DFT results

Formula	Space group	Case	Method	Remark	Result	observed
PdPt4Ag4	I4/mmm	-	PBEsol	-	density of electronic states g(E) within roughly 0.4 eV on either side of the Fermi level 0.789 states/eV per atom; modulus of rigidity (Hill average) 58.92 GPa; Young's modulus E in the Hill approximation 160.6 GPa; C<sub>11</sub> 290.5 GPa; C<sub>12</sub> 121.8 GPa; C<sub>13</sub> 170.9 GPa	-
Ir<sub>2</sub>MgY<sub>2</sub>	Immm	at 1.5 GPa	r2SCAN	-	lowest q = 0 optical phonon frequency ν<sub>opt</sub> (minus sign if imaginary) 95.53 cm-1	-
Al<sub>4</sub>CoRu<sub>2</sub>	R-3m	-2% uniaxial strain along [11-20]	BLYP	-	density of electronic states g(E) within roughly 0.2 eV on either side of the Fermi level 0.503 states/eV per atom	-
ClHPbSe	C2/m	+1.5% biaxial strain in the (001) plane	rVV10	-	volume 25.0 Å3/atom	-
AlPSeZn	R3m	+2.4% biaxial strain in the (0001) plane	PBEsol	-	lowest q = 0 optical phonon frequency ν<sub>opt</sub> (minus sign if imaginary) 77.47 cm-1	-
Ce<sub>3</sub>GaO	Pm-3m	-	PBEsol+SOC	-	maximum atom-resolved spin moment 0.360 Bohr magnetons; maximum magnitude of the site-projected orbital moment 0.184 Bohr magnetons	-
As<sub>2</sub>S<sub>2</sub>Se	R-3m	-	HSE06+D3	-	calculated smallest direct gap 1.456 eV	-
Sc3RuAg2	P4/mmm	-	r2SCAN	-	room-temperature resistivity 14.9 μΩ cm	-
BaZrAs2O8	C2/m	-	PBEsol	-	θ<sub>D</sub> from elastic constants 346.3 K	-
AgAl<sub>4</sub>Cu	P3m1	-	MS-B86bl	-	volume 15.7 Å3/atom	-
PbCdSn2Se4	Pmmm	-	HSE06	-	calculated E<sub>gap</sub> 0.00 eV	-
Al<sub>2</sub>CaGe<sub>2</sub>	C2/m	-	TM	-	density of electronic states g(E) within roughly 0.4 eV on either side of the Fermi level 0.125 states/eV per atom	-
Mo<sub>2</sub>SSe<sub>7</sub>W<sub>2</sub>	Cm	-1.5% uniaxial strain along [001]	rVV10	-	lowest q = 0 optical phonon frequency ν<sub>opt</sub> (minus sign if imaginary) 22.77 cm-1	-
CrFeV<sub>4</sub>	P4/mmm	+1% biaxial strain in the (001) plane	PBEsol	without LO-TO splitting	highest optical phonon frequency at Γ 336 cm-1	-
strontium hexafluorotitanate	R-3m	-0.75% biaxial strain in the (0001) plane	GLLB-SC	-	calculated smallest direct gap 7.529 eV	-
sphalerite zinc selenide	-	+0.75% uniaxial strain along [110]	r2SCAN	-	lowest q = 0 optical phonon frequency ν<sub>opt</sub> (minus sign if imaginary) 202.6 cm-1; ⟨ε<sub>∞</sub>⟩ 6.412; orientationally averaged refractive index in the long-wavelength limit 2.532	unstrained ZnSe (F-43m): electronic permittivity = 6.1 (300 K); unstrained ZnSe (cubic, F-43m): refractive index = 2.6 (single crystal, at 633 nm)
LuSi2TaO8	I-4	-	PET-OMAD-S (machine-learned potential)	-	modulus of rigidity (Hill average) 99.67 GPa; Young's modulus E in the Hill approximation 259.1 GPa; C<sub>11</sub> 424.8 GPa; C<sub>12</sub> 183.1 GPa; C<sub>13</sub> 128.1 GPa; C<sub>33</sub> 275.5 GPa	-
tetragonal tungsten trioxide	P4/nmm	+1.5% shear strain between [001] and [110]	HSE06	-	lowest q = 0 optical phonon frequency ν<sub>opt</sub> (minus sign if imaginary) -188.0 cm-1	-
Co<sub>3</sub>Mn<sub>2</sub>Tl	Cmmm	on the lattice of Mn2Co3Al	PBEsol	-	density of electronic states g(E) within roughly 0.2 eV on either side of the Fermi level 0.567 states/eV per atom; spin polarization ratio near the Fermi energy 66.66 %; maximum atom-resolved spin moment 2.592 Bohr magnetons	-
Pb<sub>5</sub>S<sub>2</sub>SnTe<sub>4</sub>	Pm	-	PBEsol	without LO-TO splitting	highest optical phonon frequency at Γ 176 cm-1	-
TiIrGe	F-43m	-	PBEsol	doubtful	λ<sub>ep</sub> 1.267; 300 K electron mean free path 0.957 nm	TiIrGe (Pnma): electron–phonon coupling constant = 0.48 (polycrystal, by McMillan's formula, McMillan formula from Tc and Debye temperature)
CNTiW	I4<sub>1</sub>md	-	r2SCAN+SOC	-	ΔE<sub>f</sub> -0.75 eV/atom	-
SnSi7	Pmm2	-	r2SCAN	-	volume 21.7 Å3/atom	-
PtRhScSn	I-4m2	-	PBEsol	-	ΔE<sub>f</sub> -0.91 eV/atom	-
W4Se5Te3	P3m1	-	BEEF-vdW	-	volume 24.0 Å3/atom	-
Si<sub>2</sub>Sn	I-4m2	-2% biaxial strain in the (001) plane	r2SCAN	-	a 4.025 angstrom; lattice parameter c 17.79 angstrom; mass per unit volume 4.030 g cm⁻³; mean distance to the closest neighbouring atom 2.472 angstrom; minimum first-shell distance around Si 2.395 angstrom; longest center-to-vertex distance in the Si coordination polyhedron 2.561 angstrom	-
LaSr	P-3m1	-	PBEsol	-	lowest q = 0 optical phonon frequency ν<sub>opt</sub> (minus sign if imaginary) 30.34 cm-1; basal-plane ρ<sub>e</sub>-ph at 300 K 186.5 μΩ cm; phonon-induced electrical resistivity in the c direction at 300 K 122.3 μΩ cm; λ<sub>ep</sub> 1.022; 300 K electron mean free path 2.034 nm	-
anti-ReO3 copper nitride	-	-1.5% uniaxial strain along [111]	OFR2	-	volume 13.5 Å3/atom	unstrained Cu3N (Pm-3m): volume = 13.87 Å³/atom (diffraction)
silicon tetrafluoride	I-43m	at 4 GPa	HSE06+D3	-	volume 12.7 Å3/atom	SiF4 (I-43m) at ambient pressure: volume = 15.83 Å³/atom (diffraction)
Be<sub>2</sub>HgS<sub>4</sub>Zn	R3m	-	OFR2	-	ΔE<sub>f</sub> -0.76 eV/atom	-
TiV2SiC4	Pmm2	-	HSE06	-	volume 11.3 Å3/atom	-
Zr2MoPt	Fm-3m	-	r2SCAN+rVV10+SOC	-	ΔE<sub>f</sub> -0.60 eV/atom	-